CaZn2Sb2 (P-3m1) by r²SCAN+rVV10 -> ρ 5.49 g/cm3, energy relative to competing phases -39 meV/atom, E_coh 2.79 eV per atom
HgGa2Se2 (R-3m) by r²SCAN+rVV10 -> calculated Eg 1.4 eV
Pd2AgZn(103) surface (P4/mmm) by r²SCAN -> E_surf 1.4 J m⁻²
HfV(BO3)2 (R-3) by r²SCAN+U -> ρ 5.71 g/cm3, energy relative to competing phases -5 meV/atom
LiAlGe2Si5As2 (C2/m) by r²SCAN -> ΔEf -0.2 eV per atom
hexagonal BaTiO3 (P63/mmc), (10-13) surface by r²SCAN -> E_surf 1.2 J m⁻²
Ni2Be3Si (R-3m) by GGA-PBEsol -> electron-phonon resistivity at 300 K 12 μΩ-cm
ordered Rb0.5K0.5BiO3(100) surface (P4/mmm) by r²SCAN -> E_surf 0.7 J m⁻²
Pt3B2S6 (P6/m) by r²SCAN -> ΔEf -0.4 eV per atom
BaCa2PN (P63/mmc) by r²SCAN -> magnetic moment per atom 0.0 μ_B/atom
MgBeO2 (I-42d) by r²SCAN -> ρ 3.00 g/cm3, energy relative to competing phases 150 meV/atom, E_coh 5.62 eV per atom
ordered Ge0.5Si0.5B19As19 (P3) by HSE -> calculated Eg 1.8 eV
ZnGa2SnP4 (I-4), temperature: 300 by r²SCAN -> c-axis phonon thermal conductivity κph at T = 300 K (Boltzmann transport equation, r²SCAN meta-GGA) 46.76 W m-1 K-1
Co2NiSi6 (P-3m1) by r²SCAN, for the best-conducting or the mean polarisation (remark: above a zero of ε1 at 1.67 eV that is too damped to count) -> ħω_p of the lowest plasmon (most conductive polarisation or polarisation average) 20.98 eV
PdPt4S5(151) surface (Cccm) by r²SCAN -> IP 5.7 eV
Ga3AsP3H3 (Cmc21) by HSEsol (remark: without LO-TO splitting) -> highest-frequency Γ mode without LO–TO splitting 2406 1/cm
Cs2Cl (P-3m1) by vdW-DF3-opt2 -> ionisation energy of a free-standing layer 2.53 eV, vacuum-level shift from one side of a freestanding layer to the other 0.00 eV, calculated band gap shift of the free-standing single layer relative to the bulk 0.00 eV, net sheet magnetisation of a free-standing layer 0 μB per nm², layer exfoliation energy 16.1 meV/Å^2
KIn3Se4 (I422), temperature: 600, bands: hse06, carriers: electrons, doping: 19 by phonons at Γ and the response to a field (r²SCAN+rVV10) -> polar phonon effective energy ħω_eff 10 meV
WO2 (Pbcn) by r²SCAN+rVV10 -> ρ 11.05 g/cm3, energy relative to competing phases 51 meV/atom, E_coh 6.80 eV per atom, DOS at EF 0.18 per eV per atom [experiment: WO2 (P21/c): cohesive energy = 6.71 eV per atom (heats of formation); WO2 (monoclinic, P21/c): density = 10.8 g/cm³ (298 K)]
AlRhSe3 (R3m) by TASK -> calculated energy difference ΔEg between the smallest direct and fundamental band gaps in TASK 0.17 eV
Tl3AsS4 (I-43m) by r²SCAN -> ε∞ (r2SCAN) 6.73
RbTaN2 (Pna21), temperature: 300 by Boltzmann equation in r²SCAN -> average κL (r2SCAN, 300 K) 1.62 W m-1 K-1, κ_lat along the lowest-conductivity axis (T = 300 K, BTE, r²SCAN) 1.32 W m-1 K-1, ratio of maximum to minimum directional lattice thermal conductivity at 300 K from the Boltzmann transport equation with the r2SCAN functional 1.48, average frequency-normalised phonon linewidth at 300 K (Boltzmann transport, r2SCAN) 5.22 %, fractional contribution of intermode tunnelling to κph at T = 300 K from the phonon Boltzmann equation in r2SCAN 27.20 %
beta-Ta (P42/mnm), (100) surface by r²SCAN -> workfunction 3.9 eV [experiment: Ta (Im-3m): work function = 4.1 eV (single crystal, (100) face, value recommended in a review of measurements)]
Mg3ZnTi4O12 (R3) by r²SCAN -> average volume per atom 10 Å³/atom